Calculated properties

Ga5BN6 (P-62m); LAK; calculated VBM–CBM gap: 2.47 eV
cubic Pd7Sn (#225), In-for-Sn substitution, substitution level 1/4; DFT (r2SCAN); substitution energy: 0.13 eV
tetragonal MoNi4 (#87); HISS+SOC; calculated VBM–CBM gap: 0.00 eV [observed: band gap 0 eV (metallic, no gap)]
monoclinic La3Pt2Si4 (#12), neutral La vacancy (site 1 of 2), 27-site supercell, all Δμ = 0 relative to the elemental phases; DFT (r2SCAN); E_f: 4.65 eV
orthorhombic As4B2In3P (#44); DFT-PBEsol; calculated VBM–CBM gap: 0.00 eV
monoclinic ordered W0.5Mo0.5O3 (#6), 2D slab, 1 layer thick; r2SCAN+rVV10 (remark: doubtful); conduction band minimum below the vacuum level: 7.00 eV
B6P2AsSb3 (P3m1), neutral B vacancy (next to 3 As and 1 Sb), 48-atom cell; DFT (r2SCAN); average outward relaxation of the first-neighbor shell around the defect: 0.008 angstrom; maximum host-atom displacement: 0.115 angstrom
tetragonal Pb7S8Sn (#123), neutral S-on-Pb antisite (site 4 of 4), 32-site supercell, all Δμ = 0 relative to the elemental phases; hybrid DFT (HSE06) (remark: doubtful: it includes the strain energy of another functional's geometry); E_f: 4.70 eV
monoclinic ordered Hf0.5Zr0.5H2S2 (#12); BEEF-vdW; ΔH_f: -0.98 eV atom⁻¹
tetragonal InOSc2Ti (#123), Sn-for-Ti substitution, substitution level 1/6; hybrid DFT (HSE06) (remark: doubtful: the cell isn't fully relaxed); substitution energy: 1.07 eV
B1 scandium monosulphide, B-for-S substitution, 3.7% B doping; DFT (r2SCAN); electronic density of states near the Fermi level (within about 0.4 eV): 0.478 states/eV per atom
rhombohedral dibismuth triselenide, Sc-for-Bi substitution, substitution level 1/14; rev-vdW-DF2 (remark: doubtful: it includes the strain energy of another functional's geometry); substitution energy: -3.32 eV
hexagonal yttrium indate (#185), Mo-for-In substitution, substitution level 1/6; DFT-PBEsol; calculated largest eigenvalue gap in the neighborhood of the Fermi level: 1.437 eV; calculated energy gap between occupied and unoccupied states: 0.000 eV [observed: undoped YInO3 (P63cm): band gap 3.8 eV (powder, diffuse reflectance edge)]
hexagonal LiPSr (#187), (11-20) surface, 8.5 Å thick; hybrid DFT (HSE06); conduction band minimum below the vacuum level: 2.15 eV
zinc-blende beryllium telluride; DFT-PBEsol; polycrystalline longitudinal elastic wave velocity v_l: 4.723 km/s; polycrystalline transverse sound velocity: 2.819 km/s; Debye temperature from elastic constants: 331.5 K
Fe5B2 (Cmmm); DFT (r2SCAN); magnetic moment per atom: 1.74 μ_B/atom
PtAu4 (I4/m), neutral Au-on-Pt antisite, 30-atom cell, Pt-rich; r2SCAN+rVV10; E_f: -0.16 eV
Pd2NiAu (R-3m), (11-20) surface, 8.3 Å film; DFT-PBEsol; electron work function: 4.94 eV
orthorhombic Al5CoCuNiPt2 (#38); DFT-PBEsol; electronic density of states near the Fermi level (within about 0.4 eV): 0.408 states/eV per atom; near-E_F spin polarization: -4.21 %; shear modulus (VRH average): 42.73 GPa; Hill Young's modulus E_H: 118.5 GPa; highest Γ-point phonon frequency of the simulation cell: 360.7 cm-1; highest spin moment of any atom: 0.358 μ_B
orthorhombic Co4Ge4NbZr (#65); SOGGA; volume: 13.7 Å³ per atom
SrNi2Si2N (I4/mmm), Ca substituting for Sr, 1 in 5; vdW-DF (remark: doubtful: it includes the strain energy of another functional's geometry); substitution energy: 0.10 eV
trigonal Ag2CaSe2 (#164), (11-20) surface, 8.6 Å thick; DFT (LDA); conduction band minimum below the vacuum level: 4.25 eV
Mo2CoNi (I4/mmm), neutral Mo vacancy, 32-atom cell, from the pure elements; r2SCAN+rVV10 (remark: doubtful: it includes the strain energy of another functional's geometry); E_f: 2.68 eV
Cs2CaMnF6 (Fm-3m), neutral F vacancy, 30-atom cell, from the pure elements; DFT (r2SCAN); E_f: 6.50 eV
tetragonal MgSc2Zr (#123), Ti-for-Zr substitution, substitution level 1/8; OFR2 (remark: doubtful: it includes the strain energy of another functional's geometry); substitution energy: 0.31 eV
antiferrodistortive strontium titanium trioxide, Ca-for-Sr substitution, substitution level 1/8; DFT-PBEsol; lattice parameter along the a axis: 5.468 angstrom; lattice constant c: 7.810 angstrom; mean dopant-site bond length (CN = 12): 2.724 angstrom; change in average atomic volume: -0.698 %
orthorhombic Pt2RhZn (#65), neutral Pt vacancy, 32-site supercell, all Δμ = 0 relative to the elemental phases; DFT (r2SCAN); E_f: 1.92 eV
triclinic BaMnO7P2 (#2); hybrid DFT (HSE06); highest spin moment of any atom: 4.608 μ_B
triclinic ordered Al0.5Ga1.5Ge2O7 (#1); SevenNet-l3i5 (machine-learned potential); ΔH_f: -1.85 eV atom⁻¹
orthorhombic Hf2IrPd (#63); N12; electronic density of states near the Fermi level (within about 0.2 eV): 0.694 states/eV per atom
cubic AlCuIrTi (#216), (110) surface, 4.3 Å thick; r2SCAN+D3(BJ)-ATM; electronic density of states near the Fermi level (within about 0.2 eV): 1.162 states/eV per atom
tetragonal silver aluminium diselenide (#115), neutral Ag-on-Se antisite, 32-site supercell, all Δμ = 0 relative to the elemental phases; SCAN+rVV10 (remark: doubtful: it includes the strain energy of another functional's geometry); E_f: 3.54 eV